DFT results

| Formula | Space group | System | Method | Volume [Å³ per atom] | measured |
|---|---|---|---|---|---|
| C49 zirconium disilicide | - | -1% biaxial strain in the (001) plane | DFT-r2SCAN | 16.5 | unstrained ZrSi2 (Cmcm): volume 16.71 Å³/atom (diffraction) |
| WRu2In | P4/mmm | - | WC | 15.8 | - |
| Nb2PtNi | Cmmm | - | DFT-HSE06 | 15.0 | - |
| rock-salt TaC | Fm-3m | +1.5% uniaxial strain along [111] | DFT-r2SCAN | 11.2 | unstrained TaC (Fm-3m): volume 11.04 Å³/atom (diffraction) |
| NaLa2TlTe4 | P2/m | - | DFT-HSE06 | 36.8 | - |
| AuCd-type MoPt | - | +1% uniaxial strain along [001] | DFT-r2SCAN | 15.2 | - |
| TiCo4Au | F-43m | - | EAM (force field) | 13.2 | - |
| MgZnS2 | Cm | - | DFT-PBEsol | 20.8 | - |
| Sr3Sc2Ag2O5Se2 | I4/mmm | - | DFT-r2SCAN | 17.1 | - |
| MgScCo2Ni2 | Imm2 | - | r²SCAN+rVV10 | 13.2 | - |
| Hf2TaWS4Se4 | C2/m | - | rVV10 | 22.3 | - |
| SrCaCdGa | F-43m | - | SevenNet-0 (machine-learned potential) | 29.2 | - |
| Ag3TiF7 | R3m | +2% uniaxial strain along [11-20] | PET-MAD-S 1.6 (machine-learned potential) | 13.2 | - |
| NaLiIn2Te4 | I-4 | - | DFT-PBEsol | 35.2 | - |
| MnNbVO6 | P1 | - | DFT-PBEsol | 13.8 | - |
| LaPtIn3 | I4mm | +2% biaxial strain in the (001) plane | DFT-PBEsol | 24.3 | - |
| ZrAlN2 | I4_1/amd | - | DFT-r2SCAN | 10.5 | - |
| KIn4I5 | I4/m | - | r²SCAN+rVV10 | 41.3 | - |
| Eu2O2Se | P-3m1 | -2% uniaxial strain along [11-20] | DFT-HSE06 | 18.1 | - |
| LaTeF | C2/m | - | PET-MAD-S 1.6 (machine-learned potential) | 28.6 | - |
| RbTaOI4 | C2 | - | r²SCAN+D3(BJ) | 33.9 | - |
| TiTa3Nb2C6 | P3m1 | - | vdW-DF3-opt2 | 10.9 | - |
| hexagonal diamond Si | P63/mmc | -2% biaxial strain in the (11-20) plane | spline MEAM (force field) | 19.5 | unstrained Si (Fd-3m): volume 20.02 Å³/atom (diffraction) |
| BaNi2P2 | I4/mmm | at 4.5 GPa | DFT-PBEsol | 16.8 | - |
| ZrNi5 | Cmmm | - | DFT-r2SCAN | 12.0 | - |
| ScRuNiAl | F-43m | - | DFT-r2SCAN | 14.1 | - |
| KBiSe2 | R3m | at 3 GPa | rev-vdW-DF2 | 28.4 | KBiSe2 (R-3m) at ambient pressure: volume 30.22 Å³/atom (298 K, diffraction) |
| TaZn6Al | P4/mmm | - | MACE-MPA-0 (machine-learned potential) | 15.2 | - |
| Cd2Zn3O5 | R-3m | - | PET-MAD-S 1.6 (machine-learned potential) | 11.0 | - |
| Ba2O8I3Br | C2 | - | DFT-PBEsol | 19.9 | - |
| ScPdAg | Cmcm | - | DFT-PBEsol | 17.0 | - |
| Cu2ZnIn2S5 | Cm | - | r²SCAN+D3(BJ)-ATM | 20.6 | - |